Computed values

tetragonal CaTaB₄C₄ (P4/m); MACE-MPA-0 (machine-learned potential); enthalpy of formation: -0.07 eV atom⁻¹
ZnAg3 (Cmmm), on the lattice of AuAg3; GGA-PBE; lowest optical-branch frequency at the BZ center (negative for an imaginary mode): 32.68 1/cm
B1 HfC, uniaxial [001] strain of -1%; MACE-MPA-0 (machine-learned potential); lowest optical-branch frequency at the BZ center (negative for an imaginary mode): 382.2 1/cm
Mg2SnGeO6 (R3); GGA-PBEsol; second-order elastic constant C33: 246.4 GPa; second-order elastic constant C44: 75.43 GPa; ν_VRH: 0.270; polycrystalline longitudinal sound velocity: 7.208 km s⁻¹; transverse sound velocity vt of the polycrystalline aggregate: 4.045 km s⁻¹; elastic Debye temperature θD: 611.3 K
trigonal Ge₂BiInS₅ (P3m1); WC; computed direct gap Eg,dir: 0.677 eV
monoclinic MnCl₂ (C2/m), uniaxial [100] strain of -1%; rev-vdW-DF2; volume per atom: 22.0 Å^3/atom
tetragonal CoAgAl₂ (P4/mmm), uniaxial strain ∥ [001]: +2%, transverse dimensions constant; r²SCAN; lowest optical-branch frequency at the BZ center (negative for an imaginary mode): 82.83 1/cm
defect chalcopyrite CdAl₂Se₄ (I4̄), under biaxial strain of +0.8% in the (001) plane; GGA-PBEsol; volume per atom: 25.5 Å^3/atom; vs measured: unstrained CdAl2Se4 (I-4): volume 25.20 Å³/atom (diffraction)
hexagonal W₂MoN₃ (P6̄m2); PET-MAD-S 1.6 (machine-learned potential) (remark: without LO-TO splitting); highest Γ-point phonon frequency: 483 1/cm
tetragonal LaScO₃ (I4/mcm); SevenNet-0+D3(BJ) (machine-learned potential); enthalpy of formation: -3.62 eV atom⁻¹
HfZnO3 (R32); GGA-PBEsol; lattice constant a: 5.256 angstrom; c-axis length: 14.52 angstrom; D_calc: 8.369 g cm⁻³; average nearest-neighbor distance ⟨dNN⟩: 2.025 angstrom; shortest center-to-vertex distance in the Hf coordination polyhedron: 2.030 angstrom; distance from Hf to its farthest first-shell neighbor: 2.159 angstrom
hexagonal AgInSn₂ (P6̄m2), uniaxial [112̄0] strain of -1%; PET-OMat-S (machine-learned potential); ΔE vs. the undeformed cell: -0.085 meV atom⁻¹; longitudinal stress in uniaxial tension (+) or compression (−): 0.084 GPa